At the r²SCAN+U level, alpha-MnSO4 shows a mean atomic volume of 11.6 Å³/atom. As measured, it has a volume of 12.09 Å³/atom (diffraction). At the r2SCAN level, SrNi4Cu (No. 187) shows a mean atomic volume of 14.3 Å³/atom. According to r2SCAN, Cu3V2O8 (No. 2) has a computed E_g (direct) of 1.08 eV. According to PBE, NaOsO3 (No. 62) has a maximum on-site magnetic moment of 0.76 Bohr magnetons, a magnetisation μ_0M of 0.00 T and a ferromagnetic stabilization energy relative to the lowest competing magnetic order of -62 meV per magnetic atom. In experiments on it, the ordered moment is 1 μB (for Os, by neutrons and x-rays). According to r2SCAN, MgBe2S4 (Pnnm) has a net magnetic moment μ of 0.00 μB/atom. According to r²SCAN+rVV10, K2CuTaS4 (No. 5) has a crystal density of 3.65 g cm⁻³, a decomposition energy ΔE_d (compound minus competing phases) of -4 meV atom⁻¹ and a cohesive energy per atom of 4.57 eV per atom. At the PBE level, TaW4IrB2 (No. 140) shows a crystal density of 17.22 g cm⁻³, a cohesive energy per atom of 7.91 eV per atom and a density of states at the Fermi level of 0.43 per eV per atom. According to r2SCAN, AgCuF4 (P-1) has a computed E_g (direct) of 0.59 eV. At the r²SCAN+rVV10 level, LiSbSe2 (No. 166) shows a formation energy from the elements of -0.71 eV per atom. At the HSEsol level, In2TiBr6 (No. 225) shows a computed band gap of 2.05 eV. At the HSE06 level, VSe (No. 194) shows a formation energy from the elements of -1.43 eV per atom. At the r²SCAN with independent particles and HSE06's gap, where absorption reaches 1 per μm level, CsTlHfO3 (No. 63) (gap: HSE06, wavelength: 589, thickness: 500) (remark: by direct transitions alone, 0.52 eV above the indirect gap) shows a threshold energy hν for an absorption coefficient of 1 per micron of 4.57 eV. According to PBE, BiGa(BO3)2 (No. 148) has a net magnetic moment μ of 0.00 μB/atom. According to r²SCAN+U+rVV10, cubic perovskite BaVO3 has a mean atomic volume of 12.1 Å³/atom. At the r2SCAN level, K2Fe2O(BO3)2 (P321) shows a mean atomic volume of 14.6 Å³/atom. When it is measured, the volume is 14.46 Å³/atom (93 K, diffraction). At the r2SCAN level, Sc2MnSi2 (C2/m) shows a crystal density of 3.89 g cm⁻³, a decomposition energy ΔE_d (compound minus competing phases) of 1 meV atom⁻¹, a cohesive energy per atom of 4.88 eV per atom and a density of states at the Fermi level of 0.31 per eV per atom. At the r²SCAN+rVV10 level, Hg2MnBr6 (P-31m) shows a maximum on-site magnetic moment of 4.51 Bohr magnetons, a magnetisation μ_0M of 0.00 T and a ferromagnetic stabilization energy relative to the lowest competing magnetic order of -2 meV per magnetic atom. At the r2SCAN level, CrSi2-type HfSn2 shows a crystal density of 10.34 g cm⁻³, a decomposition energy ΔE_d (compound minus competing phases) of -2 meV atom⁻¹, a cohesive energy per atom of 4.56 eV per atom and a density of states at the Fermi level of 0.38 per eV per atom. According to PBE, Cs7K7As2Te4 (P3m1) has a crystal density of 3.04 g cm⁻³, a decomposition energy ΔE_d (compound minus competing phases) of 34 meV atom⁻¹ and a cohesive energy per atom of 2.06 eV per atom. According to r2SCAN, SrRh2Si2 (I4/mmm) (no spin) has a bulk modulus B of 92 GPa. According to PBE, LaSeI (No. 166) has a net magnetic moment μ of 0.00 μB/atom. At the r2SCAN level, tetragonal NaAlH4 shows a H2 release energy of 0.32 eV per molecule and a mass loss as H2 in the first decomposition step of 2.24 %. At the PBE level, La2Fe2S5 (No. 4) shows a net magnetic moment μ of 0.00 μB/atom. According to PBE+U, CsV2F6 (Imma) has a maximum on-site magnetic moment of 2.13 Bohr magnetons, a magnetisation μ_0M of 0.38 T, a magnitude of the spin polarisation of the Fermi-level density of states of 100 % and a ferromagnetic stabilization energy relative to the lowest competing magnetic order of 9 meV per magnetic atom.